DFT results

Within MACE-MPA-0 (machine-learned potential), orthorhombic TiVO<sub>4</sub> (titanium vanadium oxide) (Cmmm, orthorhombic) (-1% uniaxial strain along [010]) is found to have a strain-induced change in total energy of 0.934 meV/atom and a uniaxial stress (+ tensile, − compressive) of -2.866 GPa.
Within r2SCAN meta-GGA, a sheet of In2SeS is found to have a hole effective mass (harmonic mean over directions) of 3.734 m_0.
trigonal Cd<sub>4</sub>GeSiO<sub>8</sub> (P3m1, trigonal) was studied in SevenNet-l3i5 (machine-learned potential), where its average volume per atom equals 14.2 Å³ per atom.
trigonal PbSiGe<sub>2</sub> (P3m1, trigonal) (on the lattice of SnSiGe2) was studied in GGA-PBEsol, where its nearest-neighbor distance averaged over all atoms equals 2.483 Å and its average of the 4 shortest interatomic distances from the Pb site equals 2.622 Å.
Ti7C3N4 (R3m) (-0.75% biaxial strain in the (11-20) plane) was studied in PET-MAD-S 1.6 (machine-learned potential), where its strain-induced change in total energy equals 1.765 meV/atom and its average in-plane stress (tensile positive) equals -3.940 GPa.
Within GGA-PBE, rhombohedral NbSiC<sub>2</sub> (R3m, rhombohedral) is found to have a formation energy per atom of 0.10 eV per atom.
tetragonal ordered In<sub>0.2</sub>Sc<sub>0.8</sub>N (I4/m, tetragonal) was studied in PET-MAD-S 1.6 (machine-learned potential) (remark: without LO-TO splitting), where its ω<sub>max</sub>(Γ) equals 548 cm-1.
Within PBE+D3(BJ), monoclinic AuScI<sub>4</sub> (gold scandium iodide) (C2/m, monoclinic) is found to have a formation energy per atom of -1.02 eV per atom.
Within GGA-PBEsol, tetragonal Na<sub>2</sub>MgZnAs<sub>2</sub> (sodium magnesium zinc arsenide) (P-4m2, tetragonal) (-2% biaxial strain in the (001) plane) is found to have a lowest zone-centre optic mode frequency (negative when imaginary) of 101.4 cm-1.
NaCl-type LaP (-1.5% biaxial strain in the (001) plane) was studied in PBE+D3(BJ), where its lowest zone-centre optic mode frequency (negative when imaginary) equals 164.6 cm-1.
trigonal Mg<sub>3</sub>H<sub>4</sub>O<sub>5</sub> (P-3m1, trigonal) (+2% uniaxial strain along [1-100], other dimensions held) was studied in SevenNet-l3i5+D3(BJ) (machine-learned potential), where its strain-induced change in total energy equals 1.812 meV/atom and its uniaxial stress (+ tensile, − compressive) equals 3.468 GPa.
Within HSE06 hybrid DFT, tetragonal LiAuRe<sub>2</sub>O<sub>8</sub> (lithium gold rhenium oxide) (I-4, tetragonal) is found to have a calculated min. direct gap of 2.305 eV.
rhombohedral Ti<sub>3</sub>V<sub>2</sub>N<sub>5</sub> (titanium vanadium nitride) (R-3m, rhombohedral) (+2% uniaxial strain along [0001]) was studied in GGA-PBEsol, where its calculated electronic band gap equals 0.00 eV.
Within GGA-PBEsol, cubic Mo<sub>4</sub>AlS<sub>8</sub> (molybdenum aluminum sulfide) (F-43m, cubic) is found to have a magnetic moment of 0.04 μB/atom.
monoclinic Cd<sub>2</sub>SO<sub>4</sub> (P2/c, monoclinic) was studied in GGA-PBEsol, where its hole effective mass (harmonic mean over directions) equals 0.585 m_0.
When Cd2Mn3O8 (C2/m) is measured, a = 10.8, b = 5.8, c = 4.93 Å (powder X-ray diffraction, on the paper's own axes). monoclinic Cd<sub>2</sub>Mn<sub>3</sub>O<sub>8</sub> (cadmium manganese oxide) (C2/m, monoclinic) was studied in DFT-LDA, where its lattice constant a equals 10.62 Å, its unit-cell edge length b equals 5.723 Å, its unit cell dimension c equals 4.861 Å, its density ρ equals 6.165 g cm⁻³, its nearest-neighbor distance averaged over all atoms equals 1.904 Å and its conventional-cell β equals 109.3 °.
hexagonal Lu<sub>2</sub>InGaO<sub>6</sub> (lutetium indium gallium oxide) (P-6m2, hexagonal) was studied in r2SCAN meta-GGA (remark: doubtful: it includes the strain energy of another functional's geometry), where its formation energy per atom equals -2.99 eV per atom.
Within GGA-PBE, trigonal MoHfC<sub>2</sub> (molybdenum hafnium carbide) (P-3m1, trigonal) is found to have a formation energy per atom of -0.16 eV per atom.
Within GGA-PBEsol, SnGe3Se2Te2 (Pm) (remark: doubtful: it includes the strain energy of another functional's geometry) is found to have a formation energy per atom of -0.15 eV per atom.
monoclinic TaVSe<sub>5</sub> (tantalum vanadium selenide) (Pm, monoclinic) (at 4 GPa) was studied in SCAN, where its density of states within about 0.2 eV of the Fermi energy equals 0.578 states/eV per atom, its spin polarization near the Fermi level equals 34.12 % and its maximum local spin moment equals 1.227 μ_B.
Within GGA-PBEsol, rhombohedral Sc<sub>2</sub>InAlN<sub>4</sub> (scandium indium aluminum nitride) (R-3m, rhombohedral) is found to have a K<sub>0</sub> of 213 GPa.
tetragonal CaFCl (P4/nmm, tetragonal) was studied in r2SCAN+D3(BJ), where its electron effective mass equals 0.64 m_0.
Within DFT-LDA, Hf3ZrO8 (Pmm2) is found to have a calculated electronic band gap of 4.29 eV.
Within HSE06@PBE, tetragonal YSi<sub>2</sub>TaO<sub>8</sub> (I-4m2, tetragonal) (-1% uniaxial strain along [100]) is found to have a calculated electronic band gap of 5.35 eV.